Q: What does r2SCAN give for Ga₆Sb₄AsP in No. 8?
A: The ρ_calc is 5.346 g/cm^3, the average nearest-neighbor distance ⟨dNN⟩ is 2.486 Å, the length of lattice vector a is 7.271 Å, the cell parameter along the b axis is 12.60 Å, the unit-cell edge length c is 7.272 Å and the β (conventional cell) is 109.4 degrees.

Q: What does PBEsol give for Ag5Cl3Br2 in Immm?
A: The ρ_calc is 6.298 g/cm^3, the average nearest-neighbor distance ⟨dNN⟩ is 2.730 Å, the length of lattice vector a is 3.922 Å, the cell parameter along the b axis is 5.552 Å, the unit-cell edge length c is 19.51 Å and the average distance between Br and its 6 nearest neighbours is 2.815 Å.

Q: What does PBE give for Ge₄TeSe₃ in No. 160?
A: The ρ_calc is 5.428 g/cm^3, the average nearest-neighbor distance ⟨dNN⟩ is 2.685 Å, the length of lattice vector a is 8.092 Å, the unit-cell edge length c is 10.60 Å, the average distance between Te and its 3 nearest neighbours is 2.845 Å and the average distance between Se and its 3 nearest neighbours is 2.669 Å.

Task: estimate the PBEsol result for Al3GaSb4 in P-43m.
Answer: ρ_calc 4.540 g/cm^3, average nearest-neighbor distance ⟨dNN⟩ 2.661 Å, length of lattice vector a 6.156 Å, average distance between Ga and its 4 nearest neighbours 2.657 Å and average distance between Al and its 4 nearest neighbours 2.668 Å

Q: What does LDA give for palladium cobalt iridium silicide (PdCo₂IrSi₈) in No. 10?
A: The ρ_calc is 6.499 g/cm^3, the average nearest-neighbor distance ⟨dNN⟩ is 2.296 Å, the length of lattice vector a is 6.618 Å, the cell parameter along the b axis is 3.822 Å, the unit-cell edge length c is 6.842 Å and the β (conventional cell) is 108.8 degrees.

Q: What does PBEsol give for zinc-blende cadmium telluride in No. 216?
A: The ρ_calc is 5.825 g/cm^3, the average nearest-neighbor distance ⟨dNN⟩ is 2.811 Å and the average distance between Cd and its 4 nearest neighbours is 2.811 Å.
Experiment gives it a density of 5.86 g/cm³ (cubic).

Task: estimate the PBE result for MgZn₃S₃Se in No. 38.
Answer: ρ_calc 3.777 g/cm^3, average nearest-neighbor distance ⟨dNN⟩ 2.382 Å, length of lattice vector a 3.945 Å, cell parameter along the b axis 7.897 Å, unit-cell edge length c 11.16 Å and average distance between Zn and its 4 nearest neighbours 2.404 Å

Task: estimate the r2SCAN result for the Ru-Rh-Al compound Ru₃RhAl₄ in No. 229.
Answer: ρ_calc 8.062 g/cm^3, average nearest-neighbor distance ⟨dNN⟩ 2.581 Å, length of lattice vector a 5.960 Å, average distance between Rh and its 8 nearest neighbours 2.581 Å and average distance between Ru and its 8 nearest neighbours 2.581 Å

Q: What does r2SCAN give for CdSnSi₂O₇ in No. 5?
A: The ρ_calc is 5.032 g/cm^3, the average nearest-neighbor distance ⟨dNN⟩ is 1.716 Å, the length of lattice vector a is 6.790 Å, the cell parameter along the b axis is 8.519 Å, the unit-cell edge length c is 4.663 Å and the β (conventional cell) is 102.3 degrees.

Task: estimate the PBEsol result for SrCaTiRuO₆ in No. 47.
Answer: ρ_calc 5.346 g/cm^3, average nearest-neighbor distance ⟨dNN⟩ 2.080 Å, length of lattice vector a 3.816 Å, cell parameter along the b axis 5.483 Å, unit-cell edge length c 5.533 Å and average distance between Sr and its 12 nearest neighbours 2.748 Å

Task: estimate the PBE result for SrCaMg4 in P63mc.
Answer: ρ_calc 2.089 g/cm^3, average nearest-neighbor distance ⟨dNN⟩ 3.315 Å, length of lattice vector a 6.366 Å, unit-cell edge length c 10.19 Å, average distance between Ca and its 16 nearest neighbours 3.746 Å and average distance between Sr and its 16 nearest neighbours 3.747 Å

Task: estimate the PBEsol result for Bi₄P₄Te₃S₃ in No. 10.
Answer: ρ_calc 6.909 g/cm^3, average nearest-neighbor distance ⟨dNN⟩ 2.559 Å, length of lattice vector a 6.393 Å, cell parameter along the b axis 4.126 Å, unit-cell edge length c 13.43 Å and β (conventional cell) 102.5 degrees

Q: What does r2SCAN give for Fe₂Te₃Se in No. 6?
A: The ρ_calc is 7.915 g/cm^3, the average nearest-neighbor distance ⟨dNN⟩ is 2.493 Å, the length of lattice vector a is 5.140 Å, the cell parameter along the b axis is 3.818 Å, the unit-cell edge length c is 6.133 Å and the β (conventional cell) is 91.03 degrees.

Task: estimate the PBEsol result for potassium lithium bismuth oxide (KLiBi₂O₆) in No. 155.
Answer: ρ_calc 6.841 g/cm^3, average nearest-neighbor distance ⟨dNN⟩ 2.154 Å, length of lattice vector a 5.745 Å, unit-cell edge length c 14.27 Å, average distance between Li and its 3 nearest neighbours 2.168 Å and average distance between K and its 3 nearest neighbours 2.477 Å

Task: estimate the r2SCAN result for H4MnO2Br2 in C2/m (remark: not the ground state).
Answer: ρ_calc 3.148 g/cm^3, average nearest-neighbor distance ⟨dNN⟩ 1.411 Å, length of lattice vector a 7.769 Å, cell parameter along the b axis 8.879 Å, unit-cell edge length c 3.885 Å and β (conventional cell) 99.18 degrees
Experiment gives it a density of 3.102 g/cm³ (CoCl2·2H2O type, monoclinic, 298 K, X-ray density).

Q: What does PBEsol give for molybdenum tungsten oxide (Mo₂WO₉) in No. 164?
A: The ρ_calc is 5.259 g/cm^3, the average nearest-neighbor distance ⟨dNN⟩ is 1.896 Å, the length of lattice vector a is 5.369 Å, the unit-cell edge length c is 6.573 Å, the average distance between W and its 6 nearest neighbours is 1.904 Å and the average distance between Mo and its 6 nearest neighbours is 1.895 Å.

Task: estimate the r2SCAN result for Ag2Sb2TeSe3 in I4/mmm.
Answer: ρ_calc 6.947 g/cm^3, average nearest-neighbor distance ⟨dNN⟩ 2.867 Å, length of lattice vector a 5.792 Å, unit-cell edge length c 11.74 Å, average distance between Te and its 6 nearest neighbours 2.948 Å and average distance between Se and its 6 nearest neighbours 2.897 Å

Q: What does PBEsol give for magnesium metagermanate in No. 12?
A: The ρ_calc is 4.425 g/cm^3, the average nearest-neighbor distance ⟨dNN⟩ is 1.805 Å, the length of lattice vector a is 12.63 Å, the cell parameter along the b axis is 3.037 Å, the unit-cell edge length c is 5.795 Å and the β (conventional cell) is 101.9 degrees.
Experimentally, MgGeO3 (ilmenite, R-3) has a density of 4.97 g/cm³.

Task: estimate the PBE result for InGaB6Sb8 in Amm2.
Answer: ρ_calc 5.911 g/cm^3, average nearest-neighbor distance ⟨dNN⟩ 2.357 Å, length of lattice vector a 7.926 Å, cell parameter along the b axis 7.759 Å, unit-cell edge length c 11.18 Å and average distance between In and its 4 nearest neighbours 2.707 Å

Q: What does PBEsol give for Au4BrCl3 in Imm2?
A: The ρ_calc is 7.945 g/cm^3, the average nearest-neighbor distance ⟨dNN⟩ is 2.306 Å, the length of lattice vector a is 6.858 Å, the cell parameter along the b axis is 6.939 Å, the unit-cell edge length c is 8.557 Å and the average distance between Cl and its 2 nearest neighbours is 2.291 Å.

Q: What does LDA give for MoRuCoPtSi₈ in No. 10?
A: The ρ_calc is 6.492 g/cm^3, the average nearest-neighbor distance ⟨dNN⟩ is 2.346 Å, the length of lattice vector a is 7.278 Å, the cell parameter along the b axis is 3.579 Å, the unit-cell edge length c is 7.403 Å and the β (conventional cell) is 116.3 degrees.

Task: estimate the PBEsol result for Ti₂Nb₂CN₃ in No. 139.
Answer: ρ_calc 6.900 g/cm^3, average nearest-neighbor distance ⟨dNN⟩ 2.141 Å, length of lattice vector a 4.328 Å, unit-cell edge length c 8.621 Å, average distance between N and its 6 nearest neighbours 2.166 Å and average distance between C and its 6 nearest neighbours 2.147 Å

Task: estimate the PBEsol result for LaB₂C₂ in No. 127.
Answer: ρ_calc 5.410 g/cm^3, average nearest-neighbor distance ⟨dNN⟩ 1.787 Å, length of lattice vector a 5.382 Å, unit-cell edge length c 3.911 Å and average distance between La and its 16 nearest neighbours 2.835 Å
Experiment gives it a = 5.402, c = 3.959 Å (diffraction).

Task: estimate the PBE result for SnPbSi₆C₄Ge₄ in No. 6.
Answer: ρ_calc 5.011 g/cm^3, average nearest-neighbor distance ⟨dNN⟩ 2.080 Å, length of lattice vector a 6.393 Å, cell parameter along the b axis 3.398 Å, unit-cell edge length c 12.92 Å and β (conventional cell) 100.4 degrees

Q: What does PBEsol give for Ga₂Al₂Se₅S in No. 8?
A: The ρ_calc is 4.794 g/cm^3, the average nearest-neighbor distance ⟨dNN⟩ is 2.420 Å, the length of lattice vector a is 16.03 Å, the cell parameter along the b axis is 3.765 Å, the unit-cell edge length c is 7.284 Å and the β (conventional cell) is 102.2 degrees.

Task: estimate the r2SCAN result for A15 Nb₃Bi.
Answer: ρ_calc 10.56 g/cm^3, average nearest-neighbor distance ⟨dNN⟩ 2.756 Å, length of lattice vector a 5.354 Å and average distance between Bi and its 12 nearest neighbours 2.993 Å
When it is measured, a = 5.32 Å (A15).

Task: estimate the PBE+D3(BJ) result for Bi₇SbTe₁₂ in No. 160.
Answer: ρ_calc 7.762 g/cm^3, average nearest-neighbor distance ⟨dNN⟩ 3.080 Å, length of lattice vector a 8.743 Å, unit-cell edge length c 30.21 Å, average distance between Bi and its 6 nearest neighbours 3.153 Å and average distance between Sb and its 6 nearest neighbours 3.099 Å

Q: What does PBEsol give for MgHgO2 in C2?
A: The ρ_calc is 7.393 g/cm^3, the average nearest-neighbor distance ⟨dNN⟩ is 2.049 Å and the average distance between Hg and its 4 nearest neighbours is 2.252 Å.

Task: estimate the PBEsol result for tantalum niobium vanadium nitride (Ta₃NbV₂N₆) in No. 150.
Answer: ρ_calc 10.78 g/cm^3, average nearest-neighbor distance ⟨dNN⟩ 2.047 Å, length of lattice vector a 5.102 Å, unit-cell edge length c 5.614 Å, average distance between Nb and its 3 nearest neighbours 2.026 Å and average distance between V and its 3 nearest neighbours 2.096 Å

Task: estimate the PBE result for tungsten ruthenium aluminum silicide (W₃Ru₃AlSi₂) in No. 189.
Answer: ρ_calc 11.89 g/cm^3, average nearest-neighbor distance ⟨dNN⟩ 2.466 Å, length of lattice vector a 6.150 Å, unit-cell edge length c 3.999 Å, average distance between Si and its 3 nearest neighbours 2.315 Å and average distance between Al and its 3 nearest neighbours 2.554 Å

Q: What does PBE give for Hf₂SnGeO₈ in No. 71?
A: The ρ_calc is 7.825 g/cm^3, the average nearest-neighbor distance ⟨dNN⟩ is 1.995 Å, the length of lattice vector a is 6.298 Å, the cell parameter along the b axis is 6.728 Å, the unit-cell edge length c is 6.774 Å and the average distance between Ge and its 6 nearest neighbours is 1.961 Å.

Q: What does PBE give for Mn₂SbAs in No. 187?
A: The ρ_calc is 7.060 g/cm^3, the average nearest-neighbor distance ⟨dNN⟩ is 2.599 Å, the average distance between Sb and its 6 nearest neighbours is 2.691 Å and the average distance between As and its 6 nearest neighbours is 2.568 Å.